{"formula": "Ag₂VO₆As", "sg": "No. 2", "xc": "r2SCAN", "bulk elastic modulus [GPa]": 63}
{"formula": "tetradymite-type Sb2Te2Se", "sg": "R-3m", "xc": "r2SCAN+rVV10", "bulk elastic modulus [GPa]": 31, "experiment": "bulk modulus 44 GPa (powder, high-pressure X-ray diffraction)"}
{"formula": "AlInBa", "sg": "No. 12", "xc": "r2SCAN", "bulk elastic modulus [GPa]": 36}
{"formula": "BiAgY₂O₆", "sg": "No. 146", "xc": "r2SCAN", "bulk elastic modulus [GPa]": 100}
{"formula": "cubic perovskite SrCsF₃", "xc": "r2SCAN", "bulk elastic modulus [GPa]": 45}
{"formula": "LaIrGa2Al4", "sg": "P4/mmm", "xc": "r2SCAN", "bulk elastic modulus [GPa]": 102}
{"formula": "ZrIrPdIn", "sg": "F-43m", "xc": "r2SCAN", "bulk elastic modulus [GPa]": 179}
{"formula": "L12 Ga₃Sc", "sg": "No. 221", "xc": "r2SCAN", "bulk elastic modulus [GPa]": 83}
{"formula": "In₂PtY₆", "sg": "No. 189", "xc": "r2SCAN", "bulk elastic modulus [GPa]": 60}
{"formula": "TlCdLa", "sg": "No. 194", "xc": "r2SCAN", "bulk elastic modulus [GPa]": 54}
{"formula": "TaPd5Pt6", "sg": "Immm", "xc": "r2SCAN", "bulk elastic modulus [GPa]": 234}
{"formula": "Sc₂PO", "sg": "No. 166", "xc": "r2SCAN", "bulk elastic modulus [GPa]": 130}